Calculated properties

Ti3GeN2 (P63/mmc), (11-20) plane strained biaxially by -0.75% | r2SCAN | unit cell dimension a: 2.991 Å | c-axis lattice parameter: 17.75 Å | mass density: 5.862 g/cm^3 | average nearest-neighbor distance ⟨dNN⟩: 2.188 Å | minimum first-shell distance around Ge: 2.680 Å | first-shell Ge bond distance (max.): 3.020 Å
C10H22MgN4O16P4 (P-1), 8 GPa | rVV10 | unit cell dimension a: 6.691 Å | b-axis lattice constant: 8.332 Å | c-axis lattice parameter: 8.605 Å | mass density: 2.281 g/cm^3 | average nearest-neighbor distance ⟨dNN⟩: 1.181 Å | minimum first-shell distance around O: 0.984 Å
Ni4Au3 (I4/mmm), without spin polarization | r2SCAN | unit cell dimension a: 2.928 Å | c-axis lattice parameter: 22.00 Å | mass density: 14.54 g/cm^3 | average nearest-neighbor distance ⟨dNN⟩: 2.490 Å
Ta2Ir5Co (Amm2), (001) plane strained biaxially by -0.5% | r2SCAN | unit cell dimension a: 4.395 Å | b-axis lattice constant: 5.483 Å | c-axis lattice parameter: 9.537 Å | mass density: 19.97 g/cm^3 | average nearest-neighbor distance ⟨dNN⟩: 2.682 Å | minimum first-shell distance around Co: 2.669 Å
NbSn2Se2S4 (C2/m), (001) plane strained biaxially by +0.75% | r2SCAN+D3(BJ) | unit cell dimension a: 13.72 Å | b-axis lattice constant: 3.624 Å | c-axis lattice parameter: 8.824 Å | mass density: 4.803 g/cm^3 | average nearest-neighbor distance ⟨dNN⟩: 2.545 Å | minimum first-shell distance around S: 2.513 Å
Sr2Mn3Bi2O2 (I4/mmm), spins ferromagnetic | PBEsol | unit cell dimension a: 4.036 Å | c-axis lattice parameter: 20.42 Å | mass density: 7.887 g/cm^3 | average nearest-neighbor distance ⟨dNN⟩: 2.434 Å [lab value: Sr2Mn3Bi2O2 (I4/mmm): a = 4.28 Å]
Y4Ge3 (I-43d), 1.5 GPa | r2SCAN | unit cell dimension a: 8.787 Å | mass density: 5.615 g/cm^3 | average nearest-neighbor distance ⟨dNN⟩: 2.879 Å | mean bond length between the Ge site and its 4 nearest neighbours: 2.879 Å
Na2MnSnO4 (P2/m), without spin polarization | r2SCAN | unit cell dimension a: 5.405 Å | b-axis lattice constant: 3.066 Å | c-axis lattice parameter: 5.608 Å | mass density: 5.333 g/cm^3 | average nearest-neighbor distance ⟨dNN⟩: 2.156 Å
GeSn3TeSe3 (Amm2) | r2SCAN | unit cell dimension a: 4.198 Å | b-axis lattice constant: 12.08 Å | c-axis lattice parameter: 8.810 Å | mass density: 5.896 g/cm^3 | average nearest-neighbor distance ⟨dNN⟩: 2.823 Å
Mg2TiSiN4 (Pmn21) | HSE06 | unit cell dimension a: 6.364 Å | b-axis lattice constant: 5.683 Å | c-axis lattice parameter: 5.044 Å | mass density: 3.288 g/cm^3 | average nearest-neighbor distance ⟨dNN⟩: 1.840 Å
Zn3P2O8 (P-1), uniaxial strain ε = -0.75% along [010] | HSE06 | unit cell dimension a: 4.964 Å | b-axis lattice constant: 5.143 Å | c-axis lattice parameter: 6.578 Å | mass density: 4.325 g/cm^3 | average nearest-neighbor distance ⟨dNN⟩: 1.632 Å | minimum first-shell distance around P: 1.519 Å [lab value: unstrained Zn3P2O8 (phase not stated): density 3.83 g/cm³]
1T-SnSe2 (P-3m1) | HSE06+D3 | unit cell dimension a: 3.813 Å | c-axis lattice parameter: 6.421 Å | mass density: 5.683 g/cm^3 | average nearest-neighbor distance ⟨dNN⟩: 2.700 Å | minimum first-shell distance around Sn: 2.700 Å | first-shell Sn bond distance (max.): 2.700 Å [lab value: a = 3.81, c = 6.133 Å (hexagonal layered, powder X-ray diffraction), density 6.01 g/cm³ (trigonal)]